DFT results

Q: What does DFT-HSE06 give for monoclinic BiTeTl3 in P2_1/m?
A: The theoretical E_gap is 0.00 eV.

Q: What does DFT-HSE06 give for tetragonal Ag2BGaSe4 in I-4?
A: The theoretical E_gap is 1.99 eV.

Q: What does DFT-HSE06 give for tetragonal Cd8CrTe32Zn23 in P-42m?
A: The theoretical E_gap is 1.21 eV.

Q: What does r2SCAN+rVV10 give for Sc3Mg3In2 in P4/mmm (no spin)?
A: The theoretical E_gap is 0.00 eV.

Q: What does DD-RSH-CAM with spin-orbit coupling give for orthorhombic O3Sn2Sr in Pcca?
A: The theoretical E_gap is 3.48 eV.

Q: What does DD-RSH-CAM give for Mg2V2O7 in P-1?
A: The theoretical E_gap is 5.82 eV.

In the lab, Cu2O2Pb (C2/c) shows a band gap of 1.7 eV (powder, optical measurement).
Q: What does DFT-HSE06 give for monoclinic Cu2O2Pb in C2/c?
A: The theoretical E_gap is 1.59 eV.

Task: estimate the GW (G₀W₀@r2SCAN) result for tetragonal ordered ZnGe0.5Si0.5P2 in I-4 (start: r²SCAN).
Answer: theoretical E_gap 2.06 eV

Task: estimate the PBE0 result for trigonal Mg8O32P8Sr3V in P-3.
Answer: theoretical E_gap 4.03 eV

Task: estimate the DFT-HSE06 result for monoclinic O48PdRh8Sr7Te8 in C2.
Answer: theoretical E_gap 1.88 eV

Task: estimate the DFT (LDA) result for hexagonal Pd5Sr in P6/mmm.
Answer: theoretical E_gap 0.00 eV

Task: estimate the DFT-HSE06 result for calcium metagermanate perovskite in Pnma.
Answer: theoretical E_gap 3.89 eV